First-principles data

- hexagonal WMoSe₂Te₂ (P6̄m2, no. 187): rev-vdW-DF2 E_form -0.37 eV/atom
- orthorhombic PbNi₂O₃ (Cmmm, no. 65), at p = 2 GPa: DFT-PBEsol DOS within ~0.2 eV of EF 0.661 states/eV per atom, spin polarisation of the electronic states near the Fermi level -28.74 %, maximum local spin moment 0.217 μ_B
- tetragonal AgAl₃ (P4/mmm, no. 123), at the lattice parameters of CuAl₃: DFT-PBEsol DOS within ~0.2 eV of EF 0.310 states/eV per atom, Fermi-surface average of vF 10.85 10⁵ m/s
- rutile TiO2 (P42/mnm): DFT-PBEsol C33 497.3 GPa, C44 119.1 GPa, VRH Poisson's ratio 0.291 [measured: C33 480 GPa, C44 125 GPa (rutile, single crystal, 293 K), Poisson's ratio 0.28 (rutile)]
- Pb4SnTe5 (C2/m), +1% biaxial strain in the (100) plane: DFT-PBEsol mean atomic volume 33.3 Å3/atom
- TiIrO4 (Cmmm), +1.5% uniaxial strain along [001]: DFT (LDA) DOS within ~0.2 eV of EF 0.354 states/eV per atom, total energy per atom referenced to zero strain 3.047 meV atom⁻¹, uniaxial tensile stress (negative in compression) 6.379 GPa
- Pt4GeV (P-6m2): DFT-r2SCAN total magnetic moment per atom 0.31 Bohr magnetons per atom
- cubic GdNiAg₁₂ (Fm3̄c, no. 226): PBE+U mean atomic volume 19.3 Å3/atom
- orthorhombic Ru₂AsS (Pmm2, no. 25): DFT-r2SCAN DOS within ~0.2 eV of EF 0.486 states/eV per atom, Fermi-surface average of vF 3.696 10⁵ m/s
- Cd3ZnO4 (P-6m2): DFT (LDA) (remark: doubtful) DOS within ~0.2 eV of EF 0.031 states/eV per atom
- trigonal LuScMn₂O₆ (P3̄m1, no. 164): DFT-PBEsol total magnetic moment per atom 0.77 Bohr magnetons per atom
- tetragonal TaAs (I4₁md, no. 109), +1.5% biaxial strain parallel to (110): PET-OMat-S (machine-learned potential) total energy per atom referenced to zero strain 8.998 meV atom⁻¹, mean in-plane stress σ∥ (positive = tensile) 5.374 GPa
- orthorhombic Ba₃ZrTi₂O₉ (Pmm2, no. 25): vdW-DF2 conduction-band effective mass 0.76 m_e
- trigonal Ge₃Si₂C₃ (P3m1, no. 156): DFT (LDA) DOS within ~0.2 eV of EF 0.205 states/eV per atom
- hexagonal FeNbAs₂Cl₂ (P6̄m2, no. 187): r2SCAN+rVV10 (remark: doubtful: it includes the strain energy of another functional's geometry) E_form -0.48 eV/atom
- tetragonal Ba₂FeNbO₆ (P4/mmm, no. 123), P4/mmm ordering, 67% unlike pairs: DFT-HSE06 calculated VBM–CBM gap 1.89 eV